Calculated properties

LiPtGaCl6 (P-31c)
functional: MACE-MPA-0 (machine-learned potential)
volume per atom: 21.2 Å3/atom

HfTiO4 (I-4m2), -1.6% biaxial strain in the (001) plane
functional: MACE-MPA-0 (machine-learned potential)
volume per atom: 12.9 Å3/atom

TiWCP (R3m)
functional: GGA-PBEsol
volume per atom: 12.5 Å3/atom

α-tin (Fd-3m), uniaxial strain ε = -1.6% along [001]
functional: GFN1-xTB (tight binding)
volume per atom: 34.3 Å3/atom
lab value: unstrained Sn (Fd-3m): volume 34.19 Å³/atom (diffraction)

CdZnSSe (R3m)
functional: MACE-MPA-0+D3(BJ) (machine-learned potential)
volume per atom: 24.0 Å3/atom

Pb2ZrTiO6 (Pmm2)
functional: MACE-MPA-0 (machine-learned potential)
remark: doubtful: it relaxed to a cell whose proportions differ from the given one's by over 8%
volume per atom: 14.7 Å3/atom

ZnCu2 (I4/mmm), -1% equibiaxial strain in (001)
functional: PET-MAD-S 1.6 (machine-learned potential)
volume per atom: 12.1 Å3/atom

HfPtSi4 (Amm2), at 4 GPa
functional: r2SCAN+SOC
volume per atom: 14.8 Å3/atom

SnGe3O8 (P2), uniaxial strain ε = -2% along [001]
functional: PET-OMat-S (machine-learned potential)
volume per atom: 10.2 Å3/atom

scandium bismuthide (ScBi) (Fm-3m), at 16 GPa
functional: GGA-PBEsol
volume per atom: 22.0 Å3/atom

GeBiSbSe4 (I-4m2)
functional: PET-OMAD-S (machine-learned potential)
volume per atom: 25.9 Å3/atom

HgZn3S4 (P3m1), +0.75% biaxial strain in the (0001) plane
functional: PET-OMat-S (machine-learned potential)
volume per atom: 22.0 Å3/atom

Al5NP4 (R3m)
functional: GGA-PBE
volume per atom: 18.7 Å3/atom

Ba5In4S7Te4 (Imm2)
functional: MACE-MPA-0+D3(BJ) (machine-learned potential)
volume per atom: 31.5 Å3/atom
lab value: volume 31.43 Å³/atom (293 K, diffraction)

rock-salt tin monophosphide, uniaxial strain ε = -3% along [001]
functional: MACE-MPA-0 (machine-learned potential)
volume per atom: 20.9 Å3/atom

BiTiO3 (R-3c)
functional: r²SCAN
volume per atom: 12.0 Å3/atom